crystal; space group; system; experiment; theory; remark; result
Au; -; (111) surface slab, approximately 9 Å thick; -; revPBE; -; workfunction 4.82 eV
bcc K; -; (110) slab, d_slab = 14.8 Å; -; r²SCAN; -; N(E) within ~0.2 eV of EF 0.753 states/eV per atom
RhCo; P-6m2; -; -; GGA-PBEsol; -; "N(E) within ~0.4 eV of EF 1.219 states/eV per atom; spin polarization ratio near the Fermi energy -16.40 %; largest atomic spin magnetic moment 1.944 μ_B"
Hf2CN; R-3m; (11-20) slab, d_slab = 4.8 Å; -; r²SCAN; -; "average nearest-neighbor distance 2.208 angstrom; film thickness (nucleus to nucleus) 3.230 angstrom; shortest interatomic contact 2.164 angstrom"
MgHgIn4S8; F-43m; -; -; GGA-PBEsol; -; volume per atom 22.6 A^3/atom
MnFeAl2Sn2; P-4m2; (001) slab, d_slab = 17.9 Å; -; GGA-PBEsol; -; "N(E) within ~0.2 eV of EF 0.704 states/eV per atom; spin polarization ratio near the Fermi energy -55.56 %; largest atomic spin magnetic moment 2.158 μ_B"
ZrGeSi4N8; Pm; -; -; vdW-DF-C09; -; directionally averaged hole effective mass (harmonic mean) 1.378 mₑ
ordered Ba0.25Sr0.75SnO2; P1; -; -; GGA-PBEsol; -; average distance d_avg from Sr to the 6 nearest atoms 2.670 angstrom
rutile-type SiO2; -; (100) slab, d_slab = 19.0 Å; bulk SiO2 (P42/mnm): optical gap = 8.75 eV (single crystal, 290 K, optical absorption threshold); HSE06@PBE; -; theoretical Eg 6.39 eV
CuO; P4_2/mmc; (101) slab, d_slab = 5.0 Å; -; GGA-PBEsol; -; "average nearest-neighbor distance 1.836 angstrom; film thickness (nucleus to nucleus) 3.508 angstrom; shortest interatomic contact 1.813 angstrom"
CdAl2S4; I4_1/amd; point defect Se_{S}, 1/16 substitution; -; GGA-PBEsol; -; energy of substitution 0.49 eV
IrCuAl4; R-3m; -; -; PET-OMAD-S (machine-learned potential); -; bulk modulus 108 GPa
ordered CoGe0.5Si0.5; P2_1; (100) slab, d_slab = 4.5 Å; -; PET-OMat-S (machine-learned potential); -; surface energy per unit area 1.41 J m⁻²
NiAs2O6; P-31m; neutral point defect Ni_{i}, supercell of 27 atoms; -; GGA-PBE; doubtful: the moment doesn't fit the electron count, so bands are partly filled on this k-mesh; theoretical energy gap between occupied and unoccupied states 0.000 eV
Li2RhGa; F-43m; (110) slab, d_slab = 8.4 Å; -; GGA-PBE; doubtful: it includes the strain energy of another functional's geometry; surface energy per unit area 1.02 J m⁻²
PbZnO2; P4mm; nanosheet, 2 ML; -; r2SCAN+rVV10; -; "average nearest-neighbor distance 2.079 angstrom; vertical height h between the lowest and highest atoms 6.009 angstrom; mean interlayer d-spacing 4.385 angstrom"
WC-type NbN; P-6m2; (11-20) slab, d_slab = 8.8 Å; -; GGA-PBE; -; N(E) within ~0.2 eV of EF 0.555 states/eV per atom
InS; P63/mmc; sheet, 2 layers; -; PBEsol+D3(BJ); -; conduction band minimum below the vacuum level 4.69 eV
L12 Pd3Au; Pm-3m; -; -; PET-OMAD-S (machine-learned potential); -; volume per atom 15.1 A^3/atom
ordered In0.125Ga0.625Al0.25P0.75Sb0.25; Fmm2; -; -; LDA; -; directionally averaged hole effective mass (harmonic mean) 0.166 mₑ
VB; Fm-3m; -; VB (Cmcm): band gap = 0 eV (metallic, no gap); GGA-PBEsol; -; theoretical Eg 0.00 eV
ZrTe2; -; sheet; -; GGA-PBEsol; -; "a-axis lattice constant 3.875 angstrom; b lattice parameter 6.755 angstrom; average nearest-neighbor distance 2.881 angstrom; vertical height h between the lowest and highest atoms 3.616 angstrom; average distance d_avg from Te to the 3 nearest atoms 2.882 angstrom"
TiGeO4; Cmmm; (100) slab, d_slab = 9.6 Å; -; RPBE; doubtful: it includes the strain energy of another functional's geometry; surface energy per unit area 0.42 J m⁻²
MoPt2-type VPt2; Immm; (001) slab, d_slab = 4.2 Å; -; r2SCAN+rVV10; -; workfunction 5.59 eV